crystal; space group; system; theory; result; lab value
monoclinic magnesium metasilicate; No. 15; -; r²SCAN; "high-frequency relative permittivity 2.62; min ω_opt(Γ) -106 cm^-1; highest Γ-point phonon frequency including LO–TO splitting 1183 cm^-1"; MgSiO3 (Pbca): electronic permittivity 2.66 (along c, 60 K, polarised infrared reflectance)
tetragonal copper aluminum telluride (CuAl5Te8); No. 111; -; HSE06+D3; formation energy per atom -0.46 eV/atom; -
BaV8O21; P-1; Ti on V's site; the study of a defect (r²SCAN, against HSE06's band edges, with one trapped carrier's self-interaction removed); defect formation energy for a midgap Fermi level, minimized over the allowed atomic chemical potentials 1.55 eV; -
Ag2SnTe2S; Cmc21; -; HSE06; calculated electronic band gap 0.58 eV; -
L21 AlNbCo2; -; -; r²SCAN+rVV10; "D_calc 7.61 g/cc; E_hull (compound itself excluded from the hull) -123 meV atom⁻¹; cohesive energy of the solid 5.58 eV/atom; density of states at the Fermi energy 0.20 per eV per atom"; -
orthorhombic silver magnesium indium sulfide (AgMg2InS4); No. 31; -; HSE06; calculated electronic band gap 2.87 eV; -
tetragonal intermetallic Ca5RhIn2; No. 140; -; r²SCAN; formation energy per atom -0.30 eV/atom; -
hexagonal scandium copper silicide (Sc2Cu3Si); No. 194; -; r²SCAN; B0 125 GPa; -
SrZn2Te3; Cc; -; r²SCAN+rVV10; "G 16 GPa; Young modulus 43 GPa"; -
K2CuTaSe4; Fddd; -; DD-r²SCANH with spin-orbit coupling; lowest direct band-to-band transition energy minus band gap in DD-r2SCANH 0.07 eV; -
Ba3Ca2Si2N6; C2/c; -; HSE06; net magnetization 0.00 μ_B/atom; -
tetragonal samarium cobalt boride (SmCo4B4); No. 86; -; r²SCAN; B0 207 GPa; -
Ti3SiC2; P63/mmc; face: (0 0 1); r²SCAN; "E_surf of the energetically most favourable (001) termination 2.66 J m-2; WF of the (001) termination with the lowest surface energy 5.05 eV"; -
tetragonal praseodymium rhodium germanide (PrRh2Ge2); No. 139; (001) surface plane; RPBE; "Ead of O using RPBE -0.89 eV; Ead of N using RPBE -0.17 eV; RPBE adsorption energy difference E_ads(N) − E_ads(O) 0.719 eV"; -
CaSc4O6; Cmcm; -; r²SCAN+rVV10; formation energy per atom -3.54 eV/atom; -
cubic intermetallic Ti2MnOs (311); No. 225; -; r²SCAN; γ_surf 2.54 J m-2; -